As measured, unstrained HfFe6Ge6 (P6/mmm) has a volume of 13.48 Å³/atom (diffraction). With PBEsol, we obtain for HfFe₆Ge₆ (space group P6/mmm) ((101̄0)-plane biaxial strain: -1.6%) a volume of 12.8 Å³/atom.
Calculations on HfZr₂O (space group C2) (under an applied pressure of 12 GPa) with CHGNet 0.3.0 (machine-learned potential) yield a volume of 16.6 Å³/atom.
With vdW-DF3-opt2, we obtain for Pt2S3Te (space group P3m1) a volume of 19.4 Å³/atom.
With SevenNet-l3i5 (machine-learned potential), we obtain for W₅Ni (space group Cmmm) a volume of 15.5 Å³/atom.
With optPBE-vdW, we obtain for La₄OsRhFe₂Si₈ (space group Cm) ((001)-plane biaxial strain: +1%) a volume of 19.2 Å³/atom.
Measurements on unstrained TiRh (P4/mmm) find a volume of 14.60 Å³/atom (diffraction). Calculations on TiRh (space group P4/mmm) (-3% uniaxial strain along [001]) with LDA yield a volume of 14.0 Å³/atom.
Calculations on Sn₂Ge₄SeTe₅ (space group C2/m) with PBEsol yield a volume of 26.6 Å³/atom.
Experiment gives unstrained MoIr3 (P63/mmc) a volume of 14.29 Å³/atom (diffraction). Calculations on MoIr3 (space group P63/mmc) (-1% biaxial strain in the (0001) plane) with r2SCAN yield a volume of 14.3 Å³/atom.